DFT results

Ca2ZnN2 [I4/mmm, #139], at p = 8 GPa
functional: PBEsol
volume strain ε_V: -7.472 %

cubic CdF2, using the CaF2 cell parameters
functional: LDA
lowest optical-branch frequency at the BZ center (negative for an imaginary mode): 243.8 1/cm

B3N2P [I-4m2]
functional: PBEsol
lowest optical-branch frequency at the BZ center (negative for an imaginary mode): 350.9 1/cm

InCl [Fm-3m, #225]
functional: r2SCAN
theoretical bandgap: 1.60 eV

hexagonal InN, +4.5% biaxial strain parallel to (0001)
functional: GFN1-xTB (tight binding)
energy relative to the unstrained structure: 27.36 meV per atom
average in-plane stress (σ_xx + σ_yy)/2 (tensile > 0): 5.334 GPa

RuNiAl2 [Fm-3m, #225]
functional: PET-OMAD-S (machine-learned potential)
remark: without LO-TO splitting
highest phonon wavenumber at q = 0 (without LO–TO splitting): 343 1/cm

rock-salt KBr [Fm-3m], at 1.5 GPa
functional: PBEsol
atomic volume: 32.5 Å^3/atom
measured: KBr (Fm-3m) at ambient pressure: volume = 35.94 Å³/atom (diffraction)

Nb2HfCN2 [I4/mmm, #139]
functional: MACE-MPA-0 (machine-learned potential)
atomic volume: 11.4 Å^3/atom

fluorite-type SrCl2 [Fm-3m, #225], +1% biaxial strain parallel to (001)
functional: PET-OMat-S (machine-learned potential)
remark: without LO-TO splitting
highest phonon wavenumber at q = 0 (without LO–TO splitting): 172 1/cm

TiNi2Zr [Fm-3m, #225]
functional: PBEsol
lowest optical-branch frequency at the BZ center (negative for an imaginary mode): 43.41 1/cm

Na5Li3Te4 [P-43m, #215]
functional: PBEsol+D3(BJ)
ΔE_f: -0.93 eV per atom

AgAl3 [P4/mmm, #123]
functional: PBEsol
remark: without LO-TO splitting
highest phonon wavenumber at q = 0 (without LO–TO splitting): 292 1/cm

Zr2Ni [I4/mcm], +1.2% uniaxial strain along [100]
functional: PBEsol
unit-cell parameter c: 5.135 Å
crystallographic density D_x: 7.529 g/cm³
average distance from each atom to its closest neighbor: 2.667 Å
smallest first-neighbour distance of nickel: 2.568 Å
d_max from Ni to its first coordination shell: 2.743 Å
avg. transverse strain ε_T: -0.479 %
measured: unstrained Zr2Ni (I4/mcm): density = 7.234 g/cm³ (single crystal, 293 K); unstrained Zr2Ni (I4/mcm): a = 6.49, c = 5.252 Å

SnSi3 [P-4m2, #115]
functional: PBEsol
elastic modulus C44: 55.94 GPa
Hill-averaged Poisson ratio: 0.248
Vickers hardness (empirical model): 6.954 GPa
polycrystalline longitudinal elastic wave velocity v_l: 6.151 km s⁻¹
shear sound speed (polycrystalline): 3.560 km s⁻¹
Debye temperature derived from elastic moduli: 412.5 K

cubic K3Bi [Fm-3m], at 0.5 GPa
functional: LDA
remark: doubtful
hole effective mass (harmonic mean over directions): 0.262 m0

Mg2Ni3B [R-3m, #166], using the Mg2Ni3P cell parameters
functional: r2SCAN
bulk resistivity × MFP, c direction: 9.019 10⁻¹⁶ Ω m²

zincblende ZnS
functional: PET-MAD-S 1.6 (machine-learned potential)
κ_l,avg (300 K): 43.66 W/mK
directionally averaged lattice thermal conductivity at 300 K without isotope scattering: 50.29 W/mK
measured: thermal conductivity = 0.26 W/(cm K) (zincblende, 300 K)

tetragonal YC2 [I4/mmm, #139], uniaxial strain ∥ [001]: -3%
functional: PW91
density of states within about 0.2 eV of the Fermi energy: 0.245 states/eV per atom
average band velocity magnitude at E_F: 9.668 10⁵ m/s
energy relative to the unstrained structure: 20.62 meV per atom
σ_uniaxial (tensile > 0): -16.73 GPa

rhombohedral GeSe [R3m, #160]
functional: PBEsol
crystallographic density D_x: 5.753 g/cm³
average distance from each atom to its closest neighbor: 2.661 Å
cell length a: 3.917 Å
unit-cell parameter c: 9.877 Å
mean Se-site bond distance (CN = 6): 2.804 Å
measured: c = 10.01 Å (powder XRD); GeSe (Pnma): density = 5.6 g/cm³

α-CuGaO2
functional: PET-OMAD-S (machine-learned potential)
arithmetic mean of the Voigt and Reuss shear moduli: 55.51 GPa
modulus of elasticity (Hill average): 149.5 GPa
Hill-averaged Poisson ratio: 0.346
polycrystalline longitudinal elastic wave velocity v_l: 6.130 km s⁻¹
shear sound speed (polycrystalline): 2.971 km s⁻¹
Debye temperature derived from elastic moduli: 448.2 K

TaNbSi [P3m1, #156]
functional: PBEsol
cell length a: 3.314 Å
unit-cell parameter c: 5.424 Å
crystallographic density D_x: 9.718 g/cm³
average distance from each atom to its closest neighbor: 2.539 Å

beta-SrCN2 [R-3m], -0.8% biaxial strain in the (0001) plane
functional: mBJ
electron effective mass: 0.85 m0

TaSiAs [P4/nmm, #129]
functional: r2SCAN
ΔE_f: -0.54 eV per atom

TiCl2 [Fm-3m, #225]
functional: PBEsol
total magnetic moment per atom: 0.67 Bohr magnetons per atom